When WC-type NNb (space group P-6m2) is calculated with PBEsol+DMFT, the computed bandgap is 0.0 eV. When NNb (Fm-3m) is measured, the band gap is 0 eV (a metal, no gap).
We ran r2SCAN+rVV10+SOC on C7H5IO2 (space group P2_1) (at 3 GPa) and found that its average volume per atom is 10 Å³ per atom. Experiment gives C7H5IO2 (P21) at ambient pressure a volume of 11.98 Å³/atom (153 K, diffraction).
We ran r2SCAN meta-GGA on Au2Nb3 (space group I4/mmm) (-1.5% uniaxial strain along [001]) and found that its average volume per atom is 18 Å³ per atom. As measured, unstrained Au2Nb3 (I4/mmm) has a volume of 17.34 Å³/atom (diffraction).
When Hf2MoS6 (space group R-3) (at 2 GPa) is calculated with rev-vdW-DF2 (remark: doubtful), the average DOS within approximately ±0.2 eV of the Fermi level is 0.528 states/eV per atom.
We ran GGA-PBEsol on Co2CuZr3 (space group Cmmm) and found that its average volume per atom is 16 Å³ per atom.
We ran r2SCAN meta-GGA on CuIrMo4TaW (space group Pmm2) and found that its density ρ is 13.59 g/cm3, its nearest-neighbor distance averaged over all atoms is 2.541 Å, its unit-cell parameter a is 4.931 Å, its unit-cell edge length b is 4.951 Å, its lattice parameter c is 5.026 Å and its average distance from the Cu site to its 12 nearest neighbors is 2.775 Å.
We ran r2SCAN meta-GGA on Mo2N4NbZr (space group P-3m1) and found that its average volume per atom is 11 Å³ per atom.
We ran GGA-PBEsol on MnRu3 (space group Pmmn) and found that its average volume per atom is 13 Å³ per atom.
When AuCaGeNaS4 (space group C2) (-4.5% biaxial strain in the (010) plane) is calculated with mBEEF, the m_h* (harmonic average over directions) is 0.871 mₑ.
We ran GGA-PBEsol on CaGe4O9 (space group C2) (-1% biaxial strain in the (010) plane) (remark: doubtful) and found that its m_h* (harmonic average over directions) is 4.396 mₑ.
We ran GGA-PBEsol on HgMgSe4Zn2 (space group Aem2) and found that its average volume per atom is 25 Å³ per atom.
When InPtTi6 (space group Pm-3) is calculated with MACE-MPA-0 (machine-learned potential), the lowest zone-center optical phonon frequency (negative if imaginary) is 92.37 cm-1.
We ran LAK on Ba3GeO (space group Pm-3m) and found that its formation energy is -1.4 eV atom⁻¹.
We ran HISS on CdCu2Pt4Sc8Zn (space group P2/m) (-2.4% biaxial strain in the (001) plane) and found that its computed bandgap is 0.0 eV.
When Se4SnTi (space group C2/m) is calculated with r2SCAN+rVV10, the average volume per atom is 24 Å³ per atom.
We ran r2SCAN meta-GGA on Ge2Pu (space group P6/mmm) (remark: not the ground state; doubtful: the cell isn't fully relaxed) and found that its total magnetic moment per atom is 1.9 Bohr magnetons per atom.